Simulation summary

Formula & Space group & Method & Remark & Result & observed \\
\hline
Ba$_{7}$NbB$_{6}$O$_{18}$ & R-3 & r2SCAN meta-GGA & - & Ba 5p orbital occupancy per atom 5.9; Ba 5p-band center vs. VBM (occupied states) -13.10 eV; Nb 4d orbital occupancy per atom 2.8; Nb 4d-band center vs. VBM (occupied states) -4.93 eV; B 2p orbital occupancy per atom 1.0; B 2p-band center vs. VBM (occupied states) -6.48 eV & - \\
AgVS$_{2}$O$_{8}$ & R-3 & r2SCAN+U & - & net spin moment 0.17 μ_B/atom & - \\
Ti2Ni4GaAl & P4/mmm & r2SCAN meta-GGA & metallic, and in good metals electrons carry most of the heat & bulk-to-shear modulus ratio 2.85; speed of sound (longitudinal) 6.15 km/s; transverse elastic wave velocity v$_{t}$ 3.01 km/s; mean sound velocity v$_{m}$ 3.38 km/s; Θ$_{D}$ 434 K; glass limit of κ$_{lat}$ 1.3 W/mK & - \\
NiMnP$_{4}$ & P2/m & r2SCAN meta-GGA & - & absorption cross section per particle volume (C$_{abs}$/V) for a small sphere immersed in water, 400 to 700 nm 9.3 μm²/μm³; absorption cross section per particle volume (C$_{abs}$/V) for a small sphere immersed in water, 700 to 1350 nm 2.2 μm²/μm³ & - \\
AuY$_{4}$C$_{2}$S & P-6m2 & r2SCAN meta-GGA & - & ħω_p (intraband, unscreened) 2.24 eV; minimum Drude plasma frequency over polarization directions 1.28 eV; lowest plasmon frequency 12.95 eV; total solar absorptance of an opaque surface 60 %; fraction of daylight transmitted by a 10-nm-thick film 26 %; energy width ΔE of the hyperbolic window 0.00 eV & - \\
La2Ni2Sn & C2/c & r2SCAN meta-GGA & - & formation energy per atom -0.52 eV per atom & - \\
W$_{2}$AcTlO$_{8}$ & C2/c & r2SCAN + SOC & - & energy separation of the spin-split valence bands 0.00 meV; spin-splitting coefficient α$_{VB}$ 0.00 eV Å; CB spin splitting 0.00 meV; k-linear conduction-band spin-splitting coefficient 0.00 eV Å & - \\
PrFeSi & P4/nmm & r2SCAN meta-GGA & - & interband ε$_{2}$ at 0.5 eV 72; interband ε$_{2}$ at 0.75 eV 37; interband ε$_{2}$ at 1 eV 26; interband ε$_{2}$ at 1.25 eV 22; interband ε$_{2}$ at 1.5 eV 19; interband ε$_{2}$ at 2 eV 14 & - \\
TiMnSr$_{2}$O$_{6}$ & P4/mmm & r2SCAN+U & - & Mn 3d orbital occupancy per atom 4.8; Mn 3d-band center vs. VBM (occupied states) -4.18 eV; Ti 3d orbital occupancy per atom 2.0; Ti 3d-band center vs. VBM (occupied states) -3.50 eV; O 2p orbital occupancy per atom 5.1; O 2p-band center vs. VBM (occupied states) -2.39 eV & - \\
ZrLa$_{3}$Rb$_{3}$Se$_{8}$ & R-3m & r2SCAN + SOC & - & energy separation of the spin-split valence bands 0.00 meV; spin-splitting coefficient α$_{VB}$ 0.00 eV Å; CB spin splitting 0.00 meV; k-linear conduction-band spin-splitting coefficient 0.00 eV Å & - \\
Fe$_{6}$LuGe$_{6}$ & P6/mmm & r2SCAN meta-GGA & - & maximum local spin magnetic moment μ$_{spin}$ within a sphere 2.54 μB; ΔE (lowest non-altermagnetic order minus lowest altermagnetic order) -290 meV per magnetic atom & ordered moment = 1.45 μB (powder, for Fe, 295 K, neutron diffraction) \\
NaY(CN2)2 & Pbcn & r2SCAN meta-GGA & - & energy separation ΔE to the next valence band 0.00 eV & - \\
Al$_{5}$Rh$_{4}$Ti & P4/mmm & r2SCAN meta-GGA & - & Ti 3d orbital occupancy per atom 3.0; E$_{F}$-referenced center of mass of the occupied Ti 3d partial DOS -1.30 eV; Rh 4d orbital occupancy per atom 8.5; E$_{F}$-referenced center of mass of the occupied Rh 4d partial DOS -3.44 eV; Al 3p orbital occupancy per atom 2.1; E$_{F}$-referenced center of mass of the occupied Al 3p partial DOS -4.32 eV & - \\
AuLuEuTe$_{3}$ & P2$_{1}$/m & r2SCAN+rVV10 & - & magnitude of the spin contribution to the europium magnetic moment in the presence of SOC 6.84 μB; total spin moment M$_{spin}$ with spin–orbit coupling (SOC) 6.95 μB per formula unit & - \\
GeAs$_{2}$Te$_{4}$ & R-3m & GW (G0W0 from HSE06) & - & calculated minimum direct band gap 0.64 eV; renormalisation factor Z at the valence-band maximum 0.78; QP weight at the CBM 0.78; bandgap calculated with spin–orbit coupling (SOC) 0.32 eV; calculated lowest direct energy gap with spin–orbit effects 0.49 eV & - \\
CoF3 & P4/mbm & r2SCAN+U & - & maximum local spin magnetic moment μ$_{spin}$ within a sphere 3.09 μB; ΔE (lowest non-altermagnetic order minus lowest altermagnetic order) -66 meV per magnetic atom & CoF3 (R-3c): ordered moment = 4.4 μB (for Co, 4.2 K) \\